First-principles data

Q: What does r2SCANh give for chalcopyrite MgN2Si (I-42d, tetragonal)?
A: The theoretical direct band gap is 5.00 eV, the D_calc is 3.18 g/cc and the decomposition energy ΔEd (compound minus competing phases) is 34 meV atom⁻¹.
As measured, MgN2Si (Pna21) has a smallest direct gap of 6.35 eV (film, optical transmittance) and a density of 3.12 g/cm³ (X-ray density, X-ray powder diffraction).

Task: estimate the DFT (r2SCAN) result for CuLi (R-3m, rhombohedral).
Answer: shear modulus G 28 GPa and Young's modulus of elasticity 72 GPa

Task: estimate the r2SCAN+rVV10 result for Ba3SSn (121) (Pnma, orthorhombic).
Answer: specific surface energy 0.54 J/m2

Task: estimate the DFT (PBEsol) result for the (100) surface of Mo2TcGe (P42/mmc).
Answer: specific surface energy 2.37 J/m2

Task: estimate the r2SCAN+rVV10 result for Te4TlY (001) (I4/mcm, tetragonal).
Answer: specific surface energy 0.27 J/m2

Q: What does DFT (r2SCAN) give for C11b Ge2Mo?
A: The RMS Fermi velocity vF,rms is 5.14 10⁵ m/s, the ωp,a is 2.01 eV, the plasma frequency for light polarized along b is 2.01 eV and the c-axis plasma energy ħω_p is 2.57 eV.

Task: estimate the DFT (r2SCAN) result for N5Ta4 (I4/m, tetragonal).
Answer: atomic volume 11.2 Å³ per atom

Task: estimate the DFT (r2SCAN) result for AlAsO4 (001) (Cmcm, orthorhombic).
Answer: specific surface energy 0.82 J/m2

Q: What does Boltzmann equation in PET-MAD, on a structure that the potential relaxed and DFT didn't give for Br2GeLa2 (R-3m, rhombohedral) (temperature: 300)?
A: The relative coherence contribution to the lattice thermal conductivity at 300 K (BTE, machine-learned potential) is 2.00 %, the proportion of heat-carrying phonon scattering due to 4-phonon interactions at 300 K (Peierls-Boltzmann equation, machine-learning force field) is 8.0 %, the phonon mean-free-path at a normalised accumulated thermal conductivity of 0.5 at 300 K (Peierls–Boltzmann equation, ML interatomic potential) is 23.9 nm, the lattice contribution to the a-axis thermal conductivity at 300 K (MLFF + BTE) is 3.72 W/(m·K), the lattice contribution to the thermal conductivity along b at 300 K (Boltzmann transport, ML interatomic potential) is 3.72 W/(m·K) and the c-axis phonon thermal conductivity κph at T = 300 K (Boltzmann transport equation, MLFF) is 0.27 W/(m·K).

Task: estimate the r2SCAN+rVV10 result for NaCuAl2Te4 (I-42m).
Answer: shear modulus G 13 GPa and Young's modulus of elasticity 36 GPa

Task: estimate the DFT (r2SCAN) result for ZnBeSi2N4 (Pc).
Answer: ΔHf -1.15 eV per atom

Task: estimate the DFT (r2SCAN) result for BiKO3 (R-3c, rhombohedral).
Answer: D_calc 6.74 g/cc, decomposition energy ΔEd (compound minus competing phases) 64 meV atom⁻¹ and energy of cohesion 3.56 eV per atom

Q: What does r2SCAN+rVV10 give for Ge2N10Sc2Ti5 (P2/m, monoclinic)?
A: The ΔHf is -1.58 eV per atom.

Q: What does DFT (r2SCAN) give for MgPTe3 (R-3, rhombohedral)?
A: The K0 is 17 GPa.

Task: estimate the r2SCAN+rVV10 result for SnTe3 (114) (P4/mmm, tetragonal).
Answer: specific surface energy 0.29 J/m2

Task: estimate the hybrid DFT (HSE06) result for MgO3Pt (R-3, rhombohedral).
Answer: atomic volume 10.7 Å³ per atom

Task: estimate the r2SCAN+rVV10 result for IrSbSc (F-43m, cubic).
Answer: ΔHf -0.95 eV per atom

Task: estimate the DFT (r2SCAN) result for ordered Ca3Al2Sb3.5As0.5 (100) (Pm, monoclinic).
Answer: specific surface energy 0.64 J/m2

Q: What does strained cells' stresses (r2SCAN+rVV10) give for Br2CeO (P6_3/mmc, hexagonal)?
A: The P-wave modulus (AMSET input) is 68 GPa.

Q: What does optB86b-vdW give for LaMgSb2 (Pbcm, orthorhombic)?
A: The atomic volume is 28.1 Å³ per atom.

Task: estimate the DFT (r2SCAN) result for ordered K2BaYSe3I0.5Br0.5 (Pm, monoclinic).
Answer: K0 27 GPa

Task: estimate the r2SCAN, of the electrons alone, at long wavelengths result for Mo4Nb2O17 (P-1, triclinic).
Answer: real part of the refractive index 2.243 and n_max − n_min 0.341

Q: What does r2SCAN+U give for Al19CrO30 (P1, triclinic)?
A: The D_calc is 4.05 g/cc and the decomposition energy ΔEd (compound minus competing phases) is 5 meV atom⁻¹.

Q: What does r2SCAN+rVV10 give for Cd2HgS2Se (Cmc2_1, orthorhombic)?
A: The largest eigenvalue of κ_lat (r2SCAN, phonon BTE, T = 300 K) is 1.15 W/(m·K).